Simulation summary

compound  space group  system  lab value  theory  remark  atomic volume [A^3/atom]
ZrNbTa2Ge2  P4mm  -  -  PET-OMat-S (machine-learned potential)  -  18.1
B2 NiGa  Pm-3m  -  volume = 12.09 Å³/atom (diffraction)  rev-vdW-DF2  -  12.1
Co5AlCu  I4mm  -0.8% biaxial strain in the (001) plane  -  PBEsol  -  10.8
Sc3CuPt  P2/m  -  -  PBEsol  -  19.5
GeBi2S2Te2  Pmm2  at 0.5 GPa  -  PET-OMat-S (machine-learned potential)  -  31.4
Ni2AgSn  Ama2  at 4 GPa  -  PBEsol  -  13.9
CaTiGe2O7  C2  -1% biaxial strain in the (001) plane  -  r2SCAN  -  12.3
C5FeO5  C2/c  +2% biaxial strain in the (001) plane  unstrained C5FeO5 (C2/c): volume = 16.01 Å³/atom (diffraction)  r2SCAN+rVV10  -  15.0
BaCu2InSe3S  Cm  -3% uniaxial strain along [010]  -  PET-MAD-S 1.6 (machine-learned potential)  -  24.6
LuIrAl  P-62m  -1.2% biaxial strain in the (0001) plane  -  PET-OMAD-S (machine-learned potential)  -  17.8
ZrSnSi6C4Ge4  Amm2  -  -  r2SCAN  -  16.2
NpCo2  Fd-3m  -  volume = 14.56 Å³/atom (diffraction)  LDA  doubtful  12.6
SC16 gallium arsenide  Pa-3  -  GaAs (F-43m): volume = 22.59 Å³/atom (diffraction)  rSCAN  -  21.2
TaWB  P4/mbm  -  -  HSE06  -  12.9
LiTiRhSn  F-43m  -  -  LDA  -  14.7
Hf2Pt3Cu3  Pmmm  at 4.5 GPa  -  PBEsol  -  14.6
copper(I) tetracyanoborate  P-43m  +2% biaxial strain in the (110) plane  -  r2SCAN  -  15.7
InZnI3  C2/m  -  -  rev-vdW-DF2  -  38.3
Co2Ir4GaAl  P4/mmm  -  -  PBEsol  -  13.1
Cs2InBr5  P4/mmm  -  -  r2SCAN+SOC  -  41.6
neptunium  Im-3m  -  Np (Pnma): volume = 19.22 Å³/atom (diffraction)  r2SCAN  -  17.1
NbNi2Si  Fm-3m  -  -  vdW-DF2  -  13.7
LuAgSi  P-62m  -  -  rev-vdW-DF2  -  18.9
AlLuO3  R-3c  -  -  SCAN  -  12.6
KSbF6  R-3  -  -  SevenNet-l3i5 (machine-learned potential)  -  16.5
Bi12HfO20  I23  +2.4% biaxial strain in the (001) plane  -  PBEsol  -  16.6
orthorhombic calcium titanate  -  -  volume = 11.17 Å³/atom (298 K, diffraction)  LDA+U  -  10.8
wurtzite MgS  P63mc  -  MgS (Fm-3m): volume = 17.61 Å³/atom (diffraction)  LDA  -  21.9
Nb3B4  Immm  +1% biaxial strain in the (100) plane  unstrained Nb3B4 (Immm): volume = 10.97 Å³/atom (diffraction)  HSE06  -  10.5
Ti3O  R32  at 6 GPa  Ti3O (P-31c) at ambient pressure: volume = 13.72 Å³/atom (diffraction)  PET-MAD-S 1.6 (machine-learned potential)  -  13.1
Fe6CoNi5  P2/m  at 9 GPa  -  EAM (force field)  -  10.7
AgCu8  P-31m  -  -  EAM (force field)  -  12.6